DFT results

Q: What does revPBE give for rhombohedral Cr1 N2 Nb1 [R-3m]?
A: The net magnetization is 0.49 μB per atom.

Q: What does PBE+D3(BJ) give for rock-salt MgS?
A: The reciprocal of the direction-averaged inverse hole effective mass is 0.500 m_e.

Q: What does HSE06 hybrid DFT give for a sheet of BiSbSe3 (+2% biaxial strain in its plane)?
A: The computed VBM–CBM gap is 0.98 eV.

Task: estimate the GGA-PBE result for cubic ordered Mg₀.₇₅Zn₀.₂₅S [Pm-3m] (remark: without LO-TO splitting).
Answer: maximum zone-center phonon frequency (no LO-TO splitting) 305 1/cm

Task: estimate the PBE+D3(BJ) result for ScTaCl8 [P2] (+1% biaxial strain in the (001) plane).
Answer: softest optical mode frequency at q = 0 (negative if unstable) 40.69 1/cm and average ε_∞ 3.468

Q: What does r2SCAN meta-GGA give for orthorhombic Ca3 Ga8 [Immm] (-1% biaxial strain in the (001) plane)?
A: The V/N is 20.9 Å3/atom.

Task: estimate the r²SCAN+rVV10 result for orthorhombic O5 Ta2 [Cmmm] (+0.5% biaxial strain in the (100) plane) (remark: doubtful).
Answer: electron band mass 0.43 m_e

As measured, unstrained Ag1 O3 Ta1 (R3c) has a volume of 12.10 Å³/atom (diffraction).
Task: estimate the DFT-LDA result for rhombohedral Ag1 O3 Ta1 [R-3c] (+1.5% uniaxial strain along [0001]).
Answer: V/N 11.6 Å3/atom

Task: estimate the MACE-MPA-0 (machine-learned potential) result for cubic BaSnO3 [Pm-3m].
Answer: formation enthalpy -2.33 eV atom⁻¹

Task: estimate the PET-OMat-S (machine-learned potential) result for CoNiCu [P3m1].
Answer: formation enthalpy 0.05 eV atom⁻¹

As measured, BN (hexagonal (h-BN), P63/mmc) has a smallest direct gap of 6.4 eV (film, 300 K, photocurrent spectroscopy).
Q: What does HSE06@PBE give for w-BN [P6₃mc] (-1% biaxial strain in the (10-10) plane)?
A: The computed E_g (direct) is 9.960 eV.

Task: estimate the revPBE result for Tl2CdSe2O6 [R-3m] (remark: doubtful: it includes the strain energy of another functional's geometry).
Answer: formation enthalpy -0.81 eV atom⁻¹